W3Ta8Mo (Immm)
functional: EAM (force field)
remark: without LO-TO splitting
top optical phonon: 208 cm-1

Hf2Pt3Al (R-3m)
functional: MACE-MPA-0 (machine-learned potential)
remark: without LO-TO splitting
top optical phonon: 350 cm-1

Cd2MnTe3 (P63mc)
functional: HSE06 hybrid DFT
remark: not the ground state
calculated band gap: 1.57 eV

Sr6Mg3Zn2Cu (Cmmm)
functional: r2SCAN meta-GGA
mean distance from Cu to its 8 nearest neighbours: 3.313 Å

SrAu2GaSn (Imm2)
functional: HSE06 hybrid DFT
lowest optical phonon at the zone centre (negative if imaginary): 41.88 cm⁻¹

Cu3Au-type Pt3Sn, +1% biaxial strain in the (001) plane
functional: MS0
volume: 15.9 Å³/atom
observed: unstrained Pt3Sn (Pm-3m): volume 16.00 Å³/atom (diffraction)

V6IrGe (Pm-3)
functional: PET-OMat-S (machine-learned potential)
longitudinal speed of sound in a polycrystal: 6.192 km/s
transverse speed of sound in a polycrystal: 3.380 km/s
elastic Debye temperature: 470.4 K

Zn3Se2Te (P3m1)
functional: PET-OMAD-S (machine-learned potential)
lowest optical phonon at the zone centre (negative if imaginary): 27.43 cm⁻¹

Cs2PdSe2 (Immm)
functional: WC
energy of formation: -0.91 eV/atom

Sn2H3Br (Cmcm)
functional: HSE06 hybrid DFT
calculated band gap: 1.09 eV

ZnTe (P63mc)
functional: r2SCAN meta-GGA
volume: 28.6 Å³/atom
observed: ZnTe (F-43m): volume 28.22 Å³/atom (diffraction)

Ti6PdPt (Pm-3)
functional: EAM (force field)
volume: 17.4 Å³/atom

MgGa2Se4 (I-4)
functional: HSE06 hybrid DFT
elastic constant C13: 32.39 GPa
elastic constant C33: 55.46 GPa
elastic constant C44: 31.04 GPa
Poisson's ratio (Hill average): 0.272
longitudinal speed of sound in a polycrystal: 3.867 km/s
transverse speed of sound in a polycrystal: 2.165 km/s

Fe2GaV (Fm-3m), -0.75% biaxial strain in the (001) plane
functional: HSE06 hybrid DFT
calculated smallest direct gap: 1.747 eV
energy relative to the unstrained cell: 2.018 meV/atom
mean in-plane stress, positive in tension: -3.862 GPa

WZnAl2 (I-4m2)
functional: HSE06 hybrid DFT
volume: 14.6 Å³/atom

tetragonal lanthanum dicarbide
functional: HISS
density of states within about 0.2 eV of the Fermi level: 0.262 states/eV per atom
mean Fermi velocity: 9.358 10⁵ m/s

half-Heusler ScPdBi (F-43m)
functional: DFT (PBEsol)
bulk modulus: 98 GPa

AgZnGaAl2 (I4mm)
functional: PBEsol+D3
volume: 17.6 Å³/atom

BaLaZn2Si2 (P-3m1), +1% biaxial strain in the (0001) plane
functional: r2SCAN meta-GGA
volume: 24.9 Å³/atom

Ag2CuAl (P4mm)
functional: DFT-LDA
remark: doubtful: it includes the strain energy of another functional's geometry
energy of formation: -0.08 eV/atom

ordered Ga0.5Al0.5P (R3m)
functional: PET-OMAD-S (machine-learned potential)
elastic constant C44: 32.61 GPa
Poisson's ratio (Hill average): 0.276
Vickers hardness (empirical estimate): 5.924 GPa
longitudinal speed of sound in a polycrystal: 6.276 km/s
transverse speed of sound in a polycrystal: 3.493 km/s
elastic Debye temperature: 423.2 K

Zr2CoNi (P21/m), +1% biaxial strain in the (001) plane, other dimensions held
functional: DFT (PBEsol)
remark: without LO-TO splitting
top optical phonon: 212 cm-1

K2Na2TiTe4 (C222), -2% biaxial strain in the (100) plane
functional: r2SCAN meta-GGA
remark: without LO-TO splitting
top optical phonon: 292 cm-1

Rb2TlI3 (Immm), -0.75% biaxial strain in the (001) plane
functional: HSE06 hybrid DFT
lowest optical phonon at the zone centre (negative if imaginary): 23.18 cm⁻¹